Y₂Ni₄AlSi₃ (P4̄m2, tetragonal) by PBEsol => volume per atom 14.8 Å³/atom
Cr₄NiGaC₂ (P6̄m2, hexagonal), +0.75% uniaxial strain parallel to [112̄0] by PET-OMat-S (machine-learned potential) => volume per atom 10.7 Å³/atom
BaAgP (P63/mmc) by PBEsol => volume per atom 25.0 Å³/atom [expt.: volume 25.76 Å³/atom (diffraction)]
CrNi3S4 (P-43m) by r²SCAN => volume per atom 17.3 Å³/atom
molybdenum disulfide (C2/m, monoclinic) by rVV10 => volume per atom 18.6 Å³/atom [expt.: MoS2 (R3m): volume 17.61 Å³/atom (diffraction)]
BaCoO₂ (Cmme, orthorhombic), under biaxial strain of +0.75% in the (010) plane by SevenNet-0 (machine-learned potential) => volume per atom 15.8 Å³/atom [expt.: unstrained BaCoO2 (P3121): volume 16.62 Å³/atom (diffraction)]
CH2ClI (Pna21) by HSE06+D3 => volume per atom 21.2 Å³/atom [expt.: volume 20.71 Å³/atom (180 K, diffraction)]
IBrCl₂ (P1̄, triclinic) by rVV10 => volume per atom 31.4 Å³/atom
La₂InO₂ (I4/mmm, tetragonal), under biaxial strain of +0.8% in the (001) plane by PBEsol => volume per atom 23.1 Å³/atom
Ge₈SiC₇ (P3m1, trigonal), pressure: 2 GPa by GFN1-xTB (tight binding) => volume per atom 13.7 Å³/atom
PtSbS (P2₁3, cubic), pressure: 6 GPa by r²SCAN => volume per atom 19.3 Å³/atom
CoPt₂Ni₈ (C2/m, monoclinic), under biaxial strain of -1% in the (010) plane by EAM (force field) => volume per atom 11.3 Å³/atom
La3V2O7 (I4/mmm) by PBEsol (remark: not the ground state; doubtful) => volume per atom 12.3 Å³/atom
rhombohedral graphite (carbon), +1.5% uniaxial strain parallel to [112̄0] by optB88-vdW => volume per atom 8.9 Å³/atom [expt.: unstrained C (R-3m): volume 8.74 Å³/atom (diffraction)]
Cd2SnGeP4 (C2) by SG4 => volume per atom 23.5 Å³/atom
CsMg₃ZnPAs₂ (Pmm2, orthorhombic) by r²SCAN => volume per atom 25.3 Å³/atom
calcium hydride fluoride (P4/nmm, tetragonal) by r²SCAN => volume per atom 13.4 Å³/atom
TiNiSi3 (Cmmm) by MACE-MPA-0 (machine-learned potential) => volume per atom 14.4 Å³/atom
Nb₃Al₂ (P4/mbm, tetragonal), pressure: 10 GPa by MACE-MPA-0 (machine-learned potential) => volume per atom 16.4 Å³/atom
BaSr₄SnS₆ (C2/m, monoclinic) by PET-MAD-S 1.6 (machine-learned potential) => volume per atom 28.1 Å³/atom
CaVCrB₆ (Imm2, orthorhombic), under biaxial strain of +1.6% in the (001) plane by HSE12s => volume per atom 9.4 Å³/atom
Pt₃Ni₃Cd₂ (Pmmm, orthorhombic) by PBEsol => volume per atom 14.2 Å³/atom
Ca₅Li₂ (C2/c, monoclinic) by PBEsol => volume per atom 35.3 Å³/atom
Ba₂SrAg₃In₉ (Fmm2, orthorhombic) by PET-MAD-S 1.6 (machine-learned potential) => volume per atom 27.8 Å³/atom
Zr6NiBi2 (P-62m) by LDA => volume per atom 21.0 Å³/atom
Sn₄Ge₂Se₃Te₃ (P2/m, monoclinic), under biaxial strain of -0.5% in the (001) plane by r²SCAN => volume per atom 27.7 Å³/atom
Ga₂SiGeO₆ (P31m, trigonal), pressure: 12 GPa by HSE06 => volume per atom 11.2 Å³/atom
VRu₂Ga (P4₂/mmc, tetragonal) by PET-MAD-S 1.6 (machine-learned potential) => volume per atom 13.4 Å³/atom
CoCu₃Al₆ (P3m1, trigonal) by EAM (force field) => volume per atom 15.8 Å³/atom
Pt2Cu2Zn (R-3m) by PET-OMat-S (machine-learned potential) => volume per atom 14.0 Å³/atom
Cs₂TiCl₄IBr (I4mm, tetragonal) by PBEsol => volume per atom 32.2 Å³/atom
33R-silicon carbide, under biaxial strain of -2.4% in the (101̄0) plane by PET-OMAD-S (machine-learned potential) => volume per atom 10.0 Å³/atom [expt.: unstrained SiC (P3m1): volume 10.35 Å³/atom (diffraction)]